At the r2SCAN level, ZrSiO4 [I41/amd] shows a cell length a of 6.623 Å, a c-axis length of 5.996 Å, a density ρ of 4.629 g/cc, an average nearest-neighbor distance of 1.710 Å and a mean Si–neighbor distance (4 nearest neighbors) of 1.625 Å. Experimentally, ZrSiO4 (I41/amd) has a = 6.59, c = 5.99 Å (zircon) and a density of 4.65 g/cm³ (zircon).
According to PBEsol, ZrTaRu$_{2}$ [No. 123] has a cell length a of 3.135 Å, a c-axis length of 6.593 Å, a density ρ of 12.16 g/cc and an average nearest-neighbor distance of 2.735 Å.
At the r2SCAN level, ReRh$_{2}$ [No. 63] (under 7.5 GPa pressure) shows a cell length a of 2.683 Å, a lattice parameter b of 14.09 Å, a c-axis length of 4.312 Å, a density ρ of 15.97 g/cc, an average nearest-neighbor distance of 2.644 Å and a d$_{min}$(Rh–first shell) of 2.628 Å.
At the r2SCAN level, SrAuAg [No. 187] shows a cell length a of 4.737 Å, a c-axis length of 4.013 Å, a density ρ of 8.357 g/cc and an average nearest-neighbor distance of 2.954 Å.
At the r2SCAN level, ZrTiSi [No. 129] shows a cell length a of 3.795 Å, a c-axis length of 7.338 Å, a density ρ of 5.254 g/cc and an average nearest-neighbor distance of 2.711 Å.
According to HSE06+D3, CdI2-type NiO$_{2}$ (under uniaxial strain of +0.8% in the [1$\bar{1}$00] direction) has a cell length a of 2.776 Å, a density ρ of 4.950 g/cc, an average nearest-neighbor distance of 1.847 Å, a d$_{min}$(Ni–first shell) of 1.847 Å, a distance from Ni to its farthest first-shell neighbor of 1.852 Å and a mean ε$_{trans}$ of -0.174 %.
According to r2SCAN, YCuIn3 [Fmm2] has a cell length a of 6.164 Å, a lattice parameter b of 6.167 Å, a c-axis length of 11.89 Å, a density ρ of 7.301 g/cc, an average nearest-neighbor distance of 2.701 Å and a mean Y–neighbor distance (16 nearest neighbors) of 3.505 Å.
According to HSE06, ordered K$_{0.5}$Na$_{0.5}$CuSe [No. 164] (biaxial ε$_{∥}$ = -3%, (0001) plane) has a cell length a of 4.044 Å, a c-axis length of 9.102 Å, a density ρ of 4.471 g/cc, an average nearest-neighbor distance of 2.638 Å, a d$_{min}$(Na–first shell) of 3.098 Å and a distance from Na to its farthest first-shell neighbor of 3.137 Å.
At the r2SCAN level, HfZrAuAg [No. 99] shows a cell length a of 3.480 Å, a c-axis length of 6.477 Å, a density ρ of 12.17 g/cc and an average nearest-neighbor distance of 2.888 Å.
According to HSE06+D3, ordered MgCl$_{0.5}$I$_{1.5}$ [No. 6] has a cell length a of 6.975 Å, a lattice parameter b of 4.045 Å, a c-axis length of 6.953 Å, a density ρ of 3.936 g/cc, an average nearest-neighbor distance of 2.728 Å and a mean Cl–neighbor distance (3 nearest neighbors) of 2.586 Å.
At the r2SCAN level, Sr$_{3}$BSbO$_{3}$ [No. 194] shows a cell length a of 5.345 Å, a c-axis length of 13.67 Å, a density ρ of 4.354 g/cc and an average nearest-neighbor distance of 2.091 Å.
At the HSE06 level, ordered Hg$_{0.5}$Zn$_{0.5}$Se$_{0.5}$S$_{0.5}$ [No. 9] (under uniaxial strain of +2.4% in the [010] direction) shows a cell length a of 8.237 Å, a lattice parameter b of 8.427 Å, a c-axis length of 6.967 Å, a density ρ of 6.382 g/cc, an average nearest-neighbor distance of 2.441 Å and a d$_{min}$(Hg–first shell) of 2.575 Å.
At the r2SCAN level, KRh$_{2}$P$_{2}$ [No. 139] shows a cell length a of 3.900 Å, a c-axis length of 13.13 Å, a density ρ of 5.102 g/cc and an average nearest-neighbor distance of 2.544 Å. Experimentally, it has a = 3.884, c = 12.986 Å (diffraction).
At the r2SCAN level, ZrCu$_{2}$Ni$_{2}$Ga [No. 44] (biaxial ε$_{∥}$ = -0.5%, (001) plane) shows a cell length a of 4.727 Å, a lattice parameter b of 4.880 Å, a c-axis length of 6.835 Å, a density ρ of 8.538 g/cc, an average nearest-neighbor distance of 2.517 Å and a d$_{min}$(Ga–first shell) of 2.778 Å.
According to HSE06, Na₃MnH₆ [R3̄, no. 148] has a cell length a of 5.379 Å, a c-axis length of 12.87 Å, a density ρ of 2.007 g/cc, an average nearest-neighbor distance of 1.847 Å, a d$_{min}$(Na–first shell) of 2.191 Å and a distance from Na to its farthest first-shell neighbor of 3.058 Å.
At the HSE06 level, AuAlS$_{2}$ [No. 13] (under uniaxial strain of +2.25% in the [001] direction) shows a cell length a of 6.954 Å, a lattice parameter b of 3.528 Å, a c-axis length of 6.289 Å, a density ρ of 6.265 g/cc, an average nearest-neighbor distance of 2.344 Å and a d$_{min}$(S–first shell) of 2.334 Å.
At the r2SCAN level, Li$_{5}$InO$_{4}$ [No. 12] shows a cell length a of 4.679 Å, a lattice parameter b of 9.900 Å, a c-axis length of 4.647 Å, a density ρ of 3.346 g/cc, an average nearest-neighbor distance of 1.961 Å and a conventional-cell β of 100.1 °.
According to r2SCAN, NbRh$_{3}$ [No. 221] has a cell length a of 3.866 Å, a density ρ of 11.54 g/cc, an average nearest-neighbor distance of 2.734 Å and a mean Rh–neighbor distance (12 nearest neighbors) of 2.734 Å. In experiments on it, a = 3.865 Å (diffraction).
At the HSE06 level, B$_{5}$PAsSb$_{3}$ [No. 160] shows a cell length a of 3.542 Å, a c-axis length of 43.44 Å, a density ρ of 5.544 g/cc, an average nearest-neighbor distance of 2.106 Å, a d$_{min}$(B–first shell) of 1.937 Å and a distance from B to its farthest first-shell neighbor of 2.278 Å.
According to HSE06, La₃CuSnSe₇ [P6₃, no. 173] has a cell length a of 10.77 Å, a c-axis length of 6.326 Å, a density ρ of 6.018 g/cc and an average nearest-neighbor distance of 2.589 Å. Measurements on it find a = 10.721, c = 6.277 Å (hexagonal) and a density of 6.1208 g/cm³ (hexagonal, calculated from X-ray cell).
According to r2SCAN+D3(BJ), ordered In$_{2}$Se$_{2.5}$S$_{0.5}$ [No. 8] has a cell length a of 18.92 Å, a lattice parameter b of 3.909 Å, a c-axis length of 6.926 Å, a density ρ of 5.779 g/cc, an average nearest-neighbor distance of 2.608 Å and a conventional-cell β of 96.05 °.
At the r2SCAN level, ordered Hf$_{0.25}$Zr$_{0.5}$Ti$_{0.25}$O$_{2}$ [No. 6] (biaxial ε$_{∥}$ = +3%, (001) plane) shows a cell length a of 6.548 Å, a lattice parameter b of 4.078 Å, a c-axis length of 9.043 Å, a density ρ of 3.692 g/cc, an average nearest-neighbor distance of 1.943 Å and a d$_{min}$(O–first shell) of 1.806 Å.
According to r2SCAN, ordered In$_{0.5}$Ga$_{0.5}$P$_{0.5}$Sb$_{0.5}$ [No. 25] has a cell length a of 4.223 Å, a lattice parameter b of 4.248 Å, a c-axis length of 12.09 Å, a density ρ of 5.164 g/cc and an average nearest-neighbor distance of 2.568 Å.
At the HSE06 level, In$_{5}$Ga$_{2}$P$_{5}$As$_{2}$ [No. 160] (biaxial ε$_{∥}$ = -1.5%, (0001) plane) shows a cell length a of 4.065 Å, a c-axis length of 71.53 Å, a density ρ of 4.955 g/cc, an average nearest-neighbor distance of 2.472 Å, a d$_{min}$(As–first shell) of 2.482 Å and a distance from As to its farthest first-shell neighbor of 2.639 Å.
At the r2SCAN+D3(BJ) level, CNH$_{6}$F [No. 160] shows a cell length a of 4.416 Å, a density ρ of 1.156 g/cc and an average nearest-neighbor distance of 1.127 Å.
At the r2SCAN level, SrRh2B2N [I4/mmm] (at 5 GPa) shows a cell length a of 3.817 Å, a c-axis length of 10.07 Å, a density ρ of 7.446 g/cc and an average nearest-neighbor distance of 1.896 Å.
At the r2SCAN level, LaScGa$_{2}$ [No. 123] (under uniaxial strain of +1% in the [001] direction) shows a cell length a of 3.539 Å, a c-axis length of 7.195 Å, a density ρ of 5.959 g/cc, an average nearest-neighbor distance of 2.999 Å, a d$_{min}$(La–first shell) of 3.279 Å and a distance from La to its farthest first-shell neighbor of 3.597 Å.
At the r2SCAN level, GaP shows a cell length a of 5.451 Å, a density ρ of 4.129 g/cc, an average nearest-neighbor distance of 2.361 Å and a mean P–neighbor distance (4 nearest neighbors) of 2.361 Å. As measured, it has a = 5.45 Å (300 K) and a density of 4.138 g/cm³ (cubic, 300 K).
According to r2SCAN, fergusonite YNbO4 [C2/c] has a cell length a of 7.083 Å, a lattice parameter b of 10.98 Å, a c-axis length of 5.093 Å, a density ρ of 5.527 g/cc, an average nearest-neighbor distance of 1.952 Å and a conventional-cell β of 131.8 °. In experiments on YNbO4 (C2/c), a = 7.645, b = 10.999, c = 5.317 Å (structure refinement by Weitzel & Schröcke, on the paper's own axes) and the density is 5.52 g/cm³.
At the r2SCAN level, HP3-SiS$_{2}$ (biaxial ε$_{∥}$ = -0.8%, (110) plane) shows a cell length a of 5.542 Å, a c-axis length of 8.625 Å, a density ρ of 2.312 g/cc, an average nearest-neighbor distance of 2.133 Å, a d$_{min}$(S–first shell) of 2.133 Å and a distance from S to its farthest first-shell neighbor of 2.135 Å. Experimentally, unstrained SiS2 (I-42d) has a = 5.42, c = 8.718 Å (X-ray diffraction). Experimentally, unstrained SiS2 (orthorhombic, Ibam) has a density of 2.02 g/cm³.
At the PBEsol level, AgAuCuSbTe4 [P222] shows a cell length a of 5.861 Å, a lattice parameter b of 5.895 Å, a c-axis length of 5.956 Å, a density ρ of 8.074 g/cc and an average nearest-neighbor distance of 2.720 Å.
According to r2SCAN, ZnCdGeSe$_{4}$ [No. 82] has a cell length a of 5.958 Å, a c-axis length of 10.48 Å, a density ρ of 5.056 g/cc and an average nearest-neighbor distance of 2.424 Å.